## AlFeLa₂O₆ (P4/mmm), pressure: 10 GPa
BLYP results
density of states within about 0.2 eV of the Fermi level: 0.245 states/eV per atom
spin polarisation near the Fermi level: -58.82 %

## TaLi₂SbO₆ (R3)
GGA-PBEsol results
computed band gap: 3.13 eV

## LuScSi2O7 (C2)
HSEsol results
computed smallest direct gap: 6.483 eV

## iron(II) carbonate (FeCO₃) (R3̄c), at the lattice parameters of CoCO₃
GGA-PBE results
net moment: 0.80 μB/atom

## ordered Ge₀.₂₅Si₀.₇₅ (P3m1), -1.2% isotropic strain within the (0001) plane
CHGNet 0.3.0 (machine-learned potential) results
energy relative to the unstrained cell: 2.202 meV/atom
mean in-plane stress, positive in tension: -1.622 GPa

## Cu₇NaO₄ (P2/m)
GGA-PBEsol results
energy of formation: -0.52 eV/atom

## ZnMn (Pm3̄m)
optB88-vdW results
volume: 13.1 Å³/atom
experimental value: volume 14.47 Å³/atom (diffraction)

## NiCoSi₂ (P4/mmm)
GGA-PBEsol results
density of states within about 0.2 eV of the Fermi level: 0.532 states/eV per atom
mean Fermi velocity: 4.013 10⁵ m/s

## NbP (I41md)
GGA-PBEsol results
shear modulus (Hill average): 110.6 GPa
Young's modulus (Hill average): 280.6 GPa
elastic constant C11: 347.5 GPa
elastic constant C12: 173.7 GPa
elastic constant C13: 130.7 GPa
elastic constant C33: 278.1 GPa
experimental value: C11 350 GPa (tetragonal non-centrosymmetric, single crystal, 77 K, ultrasound pulse-echo), C33 270 GPa (tetragonal non-centrosymmetric, single crystal, 77 K, ultrasound pulse-echo)

## Cd2ZnTe3 (Cmc21), +2% biaxial strain in the (010) plane, other dimensions held
SevenNet-0 (machine-learned potential) results
energy relative to the unstrained cell: 6.629 meV/atom
mean in-plane stress, positive in tension: 1.497 GPa

## ordered Ta₀.₅Nb₀.₅N (P6̄m2), +1.2% isotropic strain within the (101̄0) plane
GGA-PBEsol results
density of states within about 0.2 eV of the Fermi level: 0.190 states/eV per atom
mean Fermi velocity: 4.335 10⁵ m/s
energy relative to the unstrained cell: 6.033 meV/atom
mean in-plane stress, positive in tension: 8.152 GPa

## Mg₂AsCl (P3m1), -2.4% isotropic strain within the (0001) plane
GGA-PBEsol results
lattice constant a: 3.935 Å
lattice constant c: 6.578 Å
density: 2.993 g/cm³
mean distance to the nearest neighbour: 2.518 Å
shortest distance from As to its first shell of neighbours: 2.551 Å
longest distance from As to its first shell of neighbours: 2.638 Å